First-principles data

With SevenNet-l3i5 (machine-learned potential), we obtain for MgPtPdAl (F-43m) an enthalpy of formation of -0.92 eV per atom.
With PET-OMAD-S (machine-learned potential), we obtain for TaWAs2 (Imm2, No. 44) a modulus of rigidity (Hill average) of 86.25 GPa, a Young's modulus (Voigt–Reuss–Hill average) of 225.5 GPa, a ν_VRH of 0.307, a polycrystalline longitudinal sound velocity of 4.887 km s⁻¹, a transverse sound velocity v_t of the polycrystalline aggregate of 2.578 km s⁻¹ and a θ_D from the mean sound velocity of 337.3 K.
Calculations on LiGaSe2 (lithium gallium selenide) (P-4m2, No. 115) with HSE06 hybrid DFT yield a computed VBM–CBM gap of 2.34 eV. As measured, LiGaSe2 (Pna21) has a band gap of 3.66 eV (at 80 K, from the optical absorption edge, on a single crystal).
With SevenNet-0 (machine-learned potential), we obtain for TiPtNi2 (Cmcm, No. 63) an enthalpy of formation of -0.66 eV per atom.
With PET-MAD-S 1.6 (machine-learned potential), we obtain for CsCl-type LiPd (+3% biaxial strain in (111), no Poisson relaxation) (remark: without LO-TO splitting) a highest phonon wavenumber at q = 0 (without LO–TO splitting) of 376 cm^-1.
With PBE0, we obtain for Ge2BiSbTe5 (R3m, No. 160) (remark: doubtful) a computed smallest valence-to-conduction band gap at the same k-point of 0.845 eV.
With EV93, we obtain for Zn5Hg3S8 (P3m1) an effective mass of electrons of 0.18 m_0.
With DFT (PBEsol), we obtain for Rb4HgSb2 (R-3m, No. 166) (remark: doubtful) a mean electronic dielectric constant ε_∞ of 5.529 and an orientationally averaged refractive index in the long-wavelength limit of 2.351.
With PET-OMAD-S (machine-learned potential), we obtain for BeAg2SiTe4 (I-42m) an atomic volume of 27.5 Å^3/atom.
Calculations on Hf2GaN (R-3m, No. 166) with DFT (PBEsol) yield a stiffness matrix element C13 of 118.2 GPa, a stiffness matrix element C33 of 257.2 GPa, a stiffness matrix element C44 of 97.35 GPa, a Drude plasma energy ħω_p averaged over directions of 4.443 eV, an intraband plasma frequency ω_p (E ∥ ab) of 4.543 eV and a bare c-axis plasma frequency ω_p,c of 4.237 eV.
Calculations on Ga2Al3P3As2 (R3m, No. 160) with r2SCAN meta-GGA yield a harmonic mean of the directional hole effective masses of 0.271 m_0.
Calculations on KIrS2 (R3m, No. 160) (+1.5% [0001] uniaxial strain) with DFT-LDA yield an atomic volume of 19.2 Å^3/atom.
Calculations on Ga3AlAsSb3 (Pmm2, No. 25) with DFT (PBEsol) yield a transverse sound velocity v_t of the polycrystalline aggregate of 2.522 km s⁻¹ and a θ_D from the mean sound velocity of 277.7 K.
Calculations on Bi2SbAsSe2Te4 (Pm, No. 6) with optB86b-vdW yield an enthalpy of formation of -0.21 eV per atom.
Calculations on Ti4RhAu (P4/mmm) with DFT (PBEsol) yield an enthalpy of formation of -0.50 eV per atom.
Calculations on IrAuIn2 (Pmmm) with DFT (PBEsol) yield an atomic volume of 17.9 Å^3/atom.
With DFT-LDA, we obtain for SnGe3Si6 (I-4m2) (-3% uniaxial strain along [110], other dimensions held) a total energy per atom referenced to zero strain of 8.694 meV/atom and an axial stress under uniaxial loading (tensile positive) of -4.393 GPa.
With PBEsol+DMFT, we obtain for Co5Al4Si (P4/mmm, No. 123) a largest local d moment surviving at long times in the paramagnet of 0.247 μB, a largest unscreened (instantaneous) d-shell local moment of 1.325 μB and a quasiparticle mass enhancement factor m*/m_b of 1.452.
Calculations on MgAs2 (I4_122, No. 98) with PET-OMat-S+D3(BJ) (machine-learned potential) yield an enthalpy of formation of -0.26 eV per atom.
With HSE06 hybrid DFT, we obtain for NbRuAs (F-43m) a lowest optical phonon frequency at Γ (imaginary shown as negative) of 209.2 cm^-1.
With r2SCAN+D3(BJ)-ATM, we obtain for Na2MgSnSe4 (I-4, No. 82) an atomic volume of 28.5 Å^3/atom.
Calculations on NbCr2C2N (Amm2, No. 38) with DFT (PBEsol) yield an enthalpy of formation of -0.38 eV per atom.
Calculations on Li2PbGeS4 (I-42m, No. 121) (at the lattice parameters of Li2PbGeSe4) with HSE06 hybrid DFT yield a computed smallest valence-to-conduction band gap at the same k-point of 3.001 eV.
Calculations on ordered MgSe0.5Te0.5 (R-3m, No. 166) with MN12-L yield a harmonic mean of the directional hole effective masses of 0.410 m_0.